Simulation summary

[MACE-MPA-0 (machine-learned potential)] WNi2 (P6/mmm): cell volume per atom = 12 A^3/atom
[r²SCAN] Ga5P3Sb2 (R3m), +3% (11-20) biaxial strain, out-of-plane dimension fixed: energy difference ΔE with respect to the unstrained lattice = 20.79 meV per atom, average in-plane normal stress (+ tensile, − compressive) = 4.449 GPa
[N12] Mg2PAs3 (Cmc21): computed Eg (direct) = 0.866 eV
[HSE06+D3] magnesium telluride (R-3m): computed energy gap = 2.9 eV; vs measured: MgTe (F-43m): band gap 3.6 eV
[OFR2] PbZrY (P4/nmm): N(E) within ~0.2 eV of EF = 0.715 states/eV per atom
[SG4] ZrHf3CN3 (Pm-3m): N(E) within ~0.2 eV of EF = 0.270 states/eV per atom
[GGA-PBEsol] InSc3Cd2O8 (R-3m): transverse elastic wave velocity in the polycrystal = 3.080 km s⁻¹, Debye temperature from elastic constants = 437.0 K
[PET-OMAD-S (machine-learned potential)] CZTS (P-42m), (001)-plane biaxial strain: -3.6%: lowest zone-centre optic mode frequency (negative when imaginary) = 65.64 cm-1